First-principles data

GGA-PBEsol run on Ge2N2O (Cmc2_1) finished: cell volume per atom = 14.0 Å³ per atom; vs experimental value: volume 13.68 Å³/atom (diffraction)